First-principles data

compound; space group; case; functional; remark; calculated Eg (direct) [eV]; experiment
caesium auride; Pm-3m; -; HSE06@PBE; -; 1.544; -
cubic aluminum monophosphide; -; +2% biaxial strain in the (001) plane; GW (G0W0 from PBE); -; 3.889; unstrained AlP (zincblende, F-43m): smallest direct gap = 3.62 eV (298 K)
marcasite-type FeSe2; Pnnm; at 6 GPa; GGA-PBEsol; -; 0.971; -
KI; Fm-3m; at 3 GPa; MS2; -; 5.148; KI (Fm-3m) at ambient pressure: band gap = 6.3 eV (direct)
rhombohedral potassium metaniobate; -; -1.5% biaxial strain in the (0001) plane; GGA-PBEsol; -; 2.826; -
delafossite CuAlO2; R-3m; -; r²SCAN; -; 2.889; -
antifluorite sodium monosulfide; Fm-3m; -; GGA-PBEsol; -; 2.436; -
GaBAs2; P-4m2; -1.2% uniaxial strain along [110]; GGA-PBEsol; -; 0.529; -
antifluorite disodium selenide; -; +2% biaxial strain in the (110) plane; GGA-PBEsol; -; 1.851; -
Al3NP2; P3m1; -; HSE; -; 0.931; -
InAlSb2; P-4m2; -; GW (G0W0 from PBE); -; 1.088; -
wurtzite Si0.5Ge0.5; P63mc; -2.4% biaxial strain in the (0001) plane; GLLB-SC; -; 1.272; -
BAl2N3; P-3m1; -; PBE0@PBE; -; 6.040; -
AlSb; F-43m; -; GW (G0W0 from PBE); -; 2.337; smallest direct gap = 2.22 eV (zincblende, 298 K, electroreflectance)
epsilon-iron monosilicide; -; -; HSE03; doubtful: the step to a band edge, which was taken from another method's bands, may not hold here; 1.179; smallest direct gap = 0.07 eV (cubic FeSi (B20), single crystal, 7 K, spectroscopic ellipsometry)
tetragonal PbTiO3; P4mm; -2% biaxial strain in the (001) plane; HSE; -; 3.881; -
aluminium arsenide; -; at 1 GPa; GW (G0W0 from PBE); -; 3.073; AlAs (zincblende, F-43m) at ambient pressure: smallest direct gap = 3.02 eV (300 K, earlier measurement quoted from literature)
zinc-blende beryllium monosulfide; -; +2.4% uniaxial strain along [111], other dimensions held; GGA-PBEsol; -; 5.129; -
CsK2Bi; Fm-3m; on the lattice of CsK2Sb; AM05; -; 0.560; -
Ga2AlP3; I-4m2; -; HSE06@PBE; -; 2.497; -
anti-CdCl2-type dicesium oxide; R-3m; -; HSE06@PBE; -; 2.951; smallest direct gap = 2.2 eV (powder, 4.2 K, optical absorption)
boron monophosphide; F-43m; on the lattice of BAs; GW (G0W0 from PBE); -; 4.130; BP (F-43m): smallest direct gap = 4.25 eV (film, photo- and electroreflectance)
zinc-blende cadmium(II) selenide; -; -; GGA-PBEsol; -; 0.484; band gap = 1.7 eV (sphalerite, 300 K, direct)
hexagonal lanthanum trichloride; P63/m; -1.5% biaxial strain in the (0001) plane; DFT-LDA; -; 4.463; unstrained LaCl3 (P63/m): band gap = 7.0 eV
CuInSe2; R-3m; -; GGA-PBEsol; doubtful: the gap is so narrow that the bands may be crossed or inverted; 0.297; CuInSe2 (chalcopyrite, I-42d): band gap = 1.04 eV
ordered Ga0.5Al0.5N; P3m1; -; GLLB-SC; -; 4.568; -
α-magnesium dihydride; P42/mnm; -; HSE06@PBE; -; 5.793; -
rock-salt barium monotelluride; Fm-3m; -; GW (G0W0 from PBE); -; 2.906; -
Ga2AlP2N; Cm; -; DFT-LDA; -; 0.370; -
rock-salt CaTe; Fm-3m; +1% biaxial strain in the (001) plane; r²SCAN; -; 3.060; -
ordered Sc0.5Al0.5N; R3m; -; rSCAN; -; 3.615; -
Sc2AlN3; P-3m1; -; GGA-PBEsol; -; 1.742; -